r²SCAN predicts that BiInO2Se (I4mm, tetragonal) (remark: doubtful: so small a gap may close between the k-points) has a computed E_gap of 0.0 eV. MACE-MPA-0 (machine-learned potential) gives CsKNiF6 (F-43m, cubic) (on the lattice of CsRbNiF6) a softest optical mode frequency at q = 0 (negative if unstable) of 30.33 cm-1. r²SCAN gives B2 TiAl a ΔH_f of -0.3 eV atom⁻¹. As measured, TiAl (P4/mmm) has a formation enthalpy of -70.2 kJ/mol. HSE06@PBE gives Y3InGa3AlN8 (Pm, monoclinic) (+2% uniaxial strain along [001]) a computed smallest valence-to-conduction band gap at the same k-point of 2.636 eV.